Task: estimate the hybrid DFT (HSE06) result for Ca2CdNSb (P4/mmm).
Answer: density of states within about 0.2 eV of the Fermi level 0.058 states/eV per atom, shear modulus (Hill average) 48.61 GPa, Young's modulus (Hill average) 117.4 GPa, elastic constant C11 126.3 GPa, elastic constant C12 23.44 GPa and elastic constant C13 43.79 GPa

Task: estimate the hybrid DFT (HSE06) result for BaSrCdAs2 (Cmc21) (-3% biaxial strain in the (001) plane, other dimensions held).
Answer: lowest optical phonon at the zone centre (negative if imaginary) 64.30 cm⁻¹

Q: What does vdW-DF-C09 give for VFeAg$_{2}$S$_{4}$ (Amm2, #38) (remark: not the ground state)?
A: The net magnetic moment is 0.11 μB per atom.

Task: estimate the DFT (r2SCAN) result for anatase TiO$_{2}$.
Answer: volume 11.5 Å³ per atom
In experiments on it, the volume is 11.17 Å³/atom (diffraction).

Task: estimate the hybrid DFT (HSE06) result for scheelite-type LuVO4 (I41/a).
Answer: calculated smallest direct gap 4.177 eV
Measurements on LuVO4 (I41/amd) find an optical gap of 3.76 eV (at an unstated temperature, by optical absorption, on a single crystal).

Task: estimate the r²SCAN+SOC result for AlLuIn$_{2}$S$_{6}$ (R3, #146) (constrained to the Y$_{2}$LuAlS$_{6}$ lattice).
Answer: calculated smallest direct gap 1.816 eV

Q: What does DFT (r2SCAN) give for ZrCuAl5 (P4/mmm)?
A: The resistivity from phonons at 300 K (in the basal plane) is 29.59 μΩ cm, the resistivity from phonons at 300 K (along c) is 41.19 μΩ cm, the electron-phonon coupling constant λ is 0.972 and the electrons' mean free path at 300 K is 3.894 nm.

Task: estimate the HSE06+D3(BJ) result for AuPS$_{2}$ (Cm, #8).
Answer: calculated band gap 1.01 eV